crystal	space group	system	method	remark	theoretical band gap [eV]	measured
La3YAl4O12	Im-3m	-	HSE06@PBE	-	4.99	-
In2AlN3	Cmc21	-	SCAN	-	0.79	-
Al$_{3}$Ag(001) surface	No. 12	4.8 Å thick film	DFT-PBEsol	-	0.00	-
WIrO4	Cmmm	-	DFT-PBEsol	-	0.00	-
Ge5SSeTe3	Cm	-	PBE0@PBE	-	1.47	-
InPb	I-4m2	-	optB88-vdW	-	0.00	InPb (phase not stated): band gap = 0 eV (a metal, no gap)
FeCo(11-20) surface	No. 166	7.4 Å thick film	DFT-PBEsol	-	0.00	bulk FeCo (phase not stated): band gap = 0 eV (metallic, no gap)
ZrSSe	No. 74	-	DFT-PBE	doubtful: the gap is so narrow that the bands may be crossed or inverted	0.07	ZrSSe (P-3m1): band gap = 1.46 eV (single crystal, n-type, approximate)
Ga$_{2}$GeSiO$_{7}$(010) surface	No. 8	4.1 Å thick film	HSE06@PBE	-	2.13	-
rhombohedral chromium tribromide	-	2D sheet, 1-layer slab	DFT-HSE06	-	2.96	bulk CrBr3 (R-3): optical gap = 1.48 eV (1.6 K, photoluminescence)
Ta$_{2}$O$_{5}$ (tantala)	No. 65	-	HSE06@PBE	-	4.01	Ta2O5 (phase not stated): band gap = 3.85 eV (crystalline)
HfZrGeTiO$_{8}$	No. 82	-	DFT-HSE06	-	3.93	-
ZnO (zinc oxide)	-	(10-10) face, 5.7 Å thick film	HSE06@PBE	-	2.97	bulk ZnO (adamantine, P63mc): band gap = 3.3 eV (300 K)
MgAl2H8	P-3m1	sheet, 3 layers	HSEsol	-	5.63	-
Mg4SiGe	P4/mmm	(101) surface, 7.2 Å film	HSE03	-	0.94	-
AlGaN$_{2}$	No. 166	-	rSCAN	-	2.94	-
Ge$_{3}$Bi$_{3}$Sb$_{2}$AsSe$_{12}$	-	2D sheet	DFT-HSE06	-	0.33	-
ZnMgSe$_{2}$	No. 123	-	DFT-PBEsol	-	0.00	-
ReNa$_{2}$I$_{6}$	-	2D sheet	DFT-HSE06	-	2.38	-
ZnCdSSe	No. 156	-	DFT-HSE06	-	1.60	Cd0.5Zn0.5S0.5Se0.5 (wurtzite, P63mc): band gap = 2.45 eV (film, 300 K, optical transmission)
T2-phase sodium niobate	-	-	GW (G0W0 from PBE)	-	2.69	NaNbO3 (Pbcm): band gap = 3.4 eV (photoconductivity)
Pb2HfZrO6	P4/mmm	-	HSE03	-	3.27	-
CsRbH2	P4/mmm	-	DFT-PBEsol	-	1.89	-
Mo$_{2}$Ti$_{3}$Hf$_{3}$N$_{4}$	No. 5	-	DFT-PBEsol	-	0.00	-
SnSiO$_{4}$(110) surface	No. 141	9.3 Å thick film	HSE06@PBE	-	3.39	-
LaGaO$_{3}$ (lanthanum gallate)	No. 140	-	LAK	-	4.12	LaGaO3 (Pnma): band gap = 4.4 eV
SnHfO$_{4}$(010) surface	No. 11	5.2 Å thick film	DFT-PBEsol	-	1.81	-
4H-cadmium iodide	-	2D sheet, number of layers: 3	DFT-PBEsol	-	2.19	bulk CdI2 (P63mc): band gap = 3.47 eV (an indirect gap, at an unstated temperature, from the absorption edge)
PbSnI6	R3	-	HSE03	-	1.09	-
Cd$_{2}$SSe(11-20) surface	No. 156	8.4 Å thick film	HSE06@PBE	-	2.59	-
InN (indium nitride)	-	-	DFT-r2SCAN	doubtful: so small a gap may close between the k-points	0.07	band gap = 0.7 eV (approximate)
LiBiSeTe	Pmn21	(100) surface, 8.9 Å film	DFT-PBEsol	-	0.67	-